According to evGW0, zircon (ZrSiO4) has a calculated band gap of 7.65 eV. Measurements on it find a band gap of 7.1 eV (estimate from synchrotron-excited luminescence spectra).
At the r2SCAN meta-GGA level, Mg2NiO3 in C2/m shows a calculated band gap of 3.02 eV.
According to r2SCAN meta-GGA, MgNiGe in Pnma has a calculated band gap of 0.00 eV.
At the HSE06 hybrid DFT level, La3AlTe6 in Cmc21 shows a calculated band gap of 1.77 eV.